SrAl2As2O7 (space group R32, #155); r2SCAN; incompressibility 72 GPa
HgMoO4 (space group I41/a); r2SCAN; incompressibility 100 GPa
Sr3Ni4Zn4 (space group Immm, #71); r2SCAN; incompressibility 64 GPa
ZnBeGe2N4 (space group Pc); r2SCAN; incompressibility 195 GPa
RhPt5 (space group C2/m, #12), ISPIN = 1; r2SCAN; incompressibility 274 GPa
rhombohedral dibismuth tritelluride (space group R-3m, #166); r2SCAN+rVV10; incompressibility 29 GPa [experimental value: bulk modulus 37.4 GPa (at room temperature)]
MnWO4 (space group P2/c); r2SCAN; incompressibility 139 GPa [experimental value: bulk modulus 131 GPa (single crystal, high-pressure single-crystal diffraction of Macavei and Schulz)]
PdSbTe (space group P213); r2SCAN; incompressibility 85 GPa
MgCr2B2 (space group I4/mmm, #139), ISPIN = 1; r2SCAN; incompressibility 203 GPa
Zn4MnTe4Se (space group I-4, #82); r2SCAN+rVV10; incompressibility 53 GPa
NbFeSi (space group Pnma); r2SCAN; incompressibility 183 GPa
Ti5TaCo4 (space group P4/mmm); r2SCAN; incompressibility 158 GPa
YIr2P (space group I41/amd, #141); r2SCAN; incompressibility 199 GPa
rock-salt NbC (space group Fm-3m); r2SCAN; incompressibility 313 GPa [experimental value: bulk modulus 296 GPa]
Pb2TiO(SeO3)2ClF (space group P21); r2SCAN+rVV10; incompressibility 53 GPa
AgCd2InSe4 (space group I-42m); r2SCAN+rVV10; incompressibility 54 GPa